Calculated properties

compound; space group; system; theory; remark; result; lab value
As2O2S; P1; ordered P1 structure with 67% unlike-atom pairs; SevenNet-l3i5+D3(BJ) (machine-learned potential); -; average volume per atom 20.7 Å^3/atom; -
Ga2La3Rh2Zn; Ima2; -; DFT-PBEsol; -; average volume per atom 22.2 Å^3/atom; -
C12H8N2Te4; P-1; -; mBEEF; -; near-Fermi-level density of states (DOS, window half-width ≈ 0.4 eV) 0.083 states/eV per atom; -
Cs2I6LiLu; Fm-3m; -; PET-OMAD-S (machine-learned potential); -; average volume per atom 40.2 Å^3/atom; -
ordered MoSSe0.5Te0.5; P3m1; under biaxial strain of -3% in the (0001) plane; r2SCAN+D3(BJ); -; "direction-averaged hole mass m_h (harmonic mean) 1.452 m_e; total energy per atom referenced to zero strain 29.02 meV/atom; avg. in-plane stress (+ = tension) -7.938 GPa"; -
GeO6Si2; C222; -; DFT-r2SCAN; doubtful; direction-averaged hole mass m_h (harmonic mean) 2.998 m_e; -
ordered CdS0.8Se0.2; I4/m; ε_[001] = +2%, uniaxial; DFT-r2SCAN; -; average lateral strain -0.526 %; -
Cl8KPb2Rb2; P-1; -; DFT-PBEsol; -; computed E_gap 0.00 eV; -
CdNi6Ta; P4/mmm; under biaxial strain of -3% in the (001) plane; SevenNet-l3i5 (machine-learned potential); -; average volume per atom 12.2 Å^3/atom; -
Ga2SeS; R3m; -; rev-vdW-DF2; without LO-TO splitting; highest optical phonon frequency at Γ 326 cm⁻¹; GaSe0.5S0.5 (alloy, layered hexagonal, P63/mmc): highest zone-centre phonon 340 cm⁻¹ (Raman spectroscopy)
Hf8PdRu3; P4/mmm; -; PET-OMat-S (machine-learned potential); -; "C44 59.65 GPa; VRH Poisson's ratio 0.315; longitudinal wave velocity of the polycrystalline aggregate 4.083 km s⁻¹; S-wave velocity of the polycrystalline material 2.120 km s⁻¹; θ_D from the mean sound velocity 265.4 K"; -
ordered Ga0.375Al0.625Sb0.875As0.125; R3m; -; DFT-PBEsol; -; average volume per atom 28.2 Å^3/atom; -
Ag2HgSiSTe3; Cm; -; DFT-r2SCAN; -; formation energy per atom -0.20 eV/atom; -
ordered Cs0.5Rb1.5Cd2OS2; P1; -; SevenNet-l3i5 (machine-learned potential); without LO-TO splitting; highest optical phonon frequency at Γ 535 cm⁻¹; -
Ga3Ge2NiSc3; P-62m; -; DFT-r2SCAN; -; average volume per atom 16.8 Å^3/atom; -
O8TiV3; Pm; -; HSEsol; -; net magnetic moment μ 0.25 μB/atom; -